Computed values

crystal & symmetry & case & experiment & theory & remark & result \\
\hline
hexagonal Ce$_2$O$_3$ & - & - & Ce2O3 (P321): volume 15.80 Å³/atom (diffraction) & r2SCAN+D3 & - & V/N 16 Å³ per atom \\
stibiocolumbite (NbSbO$_4$) & - & - & volume 13.47 Å³/atom (diffraction) & PBE0 & - & V/N 14 Å³ per atom \\
trigonal EuCd$_2$P$_2$ & P$\bar{3}$m1, no. 164 & - & - & HSE06 & - & formation energy from the elements -0.7 eV/atom \\
spinel ZnMn$_2$O$_4$ & - & - & - & PBE+D3 & the highest polar mode's & ω$_{TO}$(Γ) 588 cm-1 \\
tetragonal CsO$_2$ & - & - & - & BEEF-vdW & - & net magnetization 0.3 μ_B/atom \\
K3Mo10O30 & C2/m & - & - & MS2 & - & formation energy from the elements -2.0 eV/atom \\
perovskite KCoF$_3$ & - & at the r2SCAN+U geometry & - & r2SCAN+U with independent particles and r2SCAN+U's gap, where absorption reaches 1 per μm & - & calculated optical (excitonic) gap 5.00 eV \\
chalcopyrite CdGeAs2 & I-42d & - & band gap 0.53 eV & vdW-DF-cx & - & calculated electronic band gap 0.0 eV \\
Cs$_3$Bi$_2$Br$_9$ perovskite & - & after r2SCAN+rVV10 structural relaxation & optical gap 2.62 eV (powder, absorption edge) & HSE06 with spin-orbit coupling & - & calculated electronic band gap 2.2 eV \\
rutile MgF2 & P42/mnm & - & C33 199 GPa (tetragonal, single crystal, 298 K), C44 56.5 GPa (single crystal), C66 97.8 GPa (single crystal, 298 K, ultrasonic pulse) & vdW-DF3-opt2 & - & elastic stiffness c33 198 GPa; elastic stiffness c44 53.3 GPa; elastic stiffness c66 95.3 GPa \\
rhombohedral SbAs & R3m, no. 160 & - & band gap 0 eV (metallic, no gap) & r2SCAN+D4 & - & calculated electronic band gap 0.0 eV \\
orthorhombic RuGa$_2$ & Fddd, no. 70 & - & a = 8.19, c = 8.712 Å (orthorhombic TiSi2 type, ceramic, powder XRD, on the paper's own axes) & r2SCAN+D4 & - & a-axis lattice constant 4.709 Å; b-axis lattice constant 8.149 Å; cell length c 8.663 Å \\
CoTa2O6 & P42/mnm & - & - & r2SCAN+D3 & in its own antiferromagnetic order & net magnetization 0.0 μ_B/atom \\
Na2Ta4O11 & R-3c & - & volume 11.99 Å³/atom (diffraction) & r2SCAN & - & V/N 12 Å³ per atom \\
Heusler Ru$_2$MnGe & - & - & ordered moment 3.8 μB (for Mn, neutron diffraction) & r2SCAN0 & - & spin magnetic moment of Mn 3.92 μ_B \\
ZnTe & F-43m & on the r2SCAN+rVV10 structure & band gap 2.39 eV (2 K) & HSE06 with spin-orbit coupling & - & calculated smallest direct band-gap energy E$_g$,dir 2.01 eV \\